HSE06 predicts that a (10-11)-oriented slab of MgSnP (about 8 Å thick (on the ordered crystal's own axes), with Pb for the outermost Sn) has a calculated band gap of 0.0 eV.
PBEsol predicts that Pb3O4(100) [Pbam] (13.6 Å film) has an electron affinity of 4.8 eV.
PBEsol+SOC predicts that MgTe [Fm-3m] has a volume of 26 Å³/atom. As measured, MgTe (P63mc) has a volume of 33.00 Å³/atom (diffraction).
r²SCAN+SOC gives CuPtSb(110) [F-43m] (12.9 Å film) a work function of 4.8 eV.
PET-OMat-S (machine-learned potential) gives CaZnPtGe2(100) [I-4m2] (8.3 Å film) a surface energy of 0.7 J/m2.
PBEsol gives S at the O position (S_{O}) (next to 1 Cr) in CrIn2SbO8 [Cmmm] (1 in 16) a net spin moment of the cell of 2 μB and a largest spin moment on one atom of 1.068 μB.
r²SCAN+D4 predicts that the (110) surface of Cd2ZnSSe2 [Cmc21] (18.6 Å film) has an electron affinity of 4.5 eV.
MACE-MPA-0 (machine-learned potential) gives Zr at the Ta position (Zr_{Ta}) in Mg2TaN3 [C2/m] (1 in 6) a substitution energy of 0.1 eV.
WC gives scheelite-type LuVO4(101) [I4_1/a] (13.5 Å film) an electron affinity of 3.0 eV.
HSE06 predicts that Ba2MgSeO6 [Fm-3m] has a calculated smallest direct gap of 2.887 eV.
r²SCAN+D3(BJ)-ATM gives Ge substituting for Bi in BiInO3 [Pnma] (1 in 8) a net spin moment of the cell of 1 μB and a largest spin moment on one atom of 0.166 μB.
LDA gives Zr8C3N2(110) [C2/m] (11.1 Å film) a work function of 2.6 eV.
r2SCAN predicts that CaZrV2O8 [I-4m2] has a formation energy of -3.1 eV/atom.
r2SCAN predicts that VIn3O6 [R3] has a density of 6.730 g/cm³, a mean distance to the nearest neighbour of 2.067 Å, a lattice constant a of 5.415 Å, a lattice constant c of 14.32 Å, a mean distance from In to its 6 nearest neighbours of 2.198 Å and a mean distance from V to its 6 nearest neighbours of 2.049 Å.
vdW-DF2 predicts that a neutral Ga monovacancy (V_{Ga}) (site 1 of 4) in ordered MgGa4.5Al0.5 [P4/mmm] (24-atom cell, from the pure elements) (remark: doubtful: it includes the strain energy of another functional's geometry) has a formation energy of -1.1 eV.
r2SCAN gives Pb at the Ag position (Pb_{Ag}) (16-fold site) in Au7Ag6 [R-3m] (1 in 24) a substitution energy of 0.0 eV.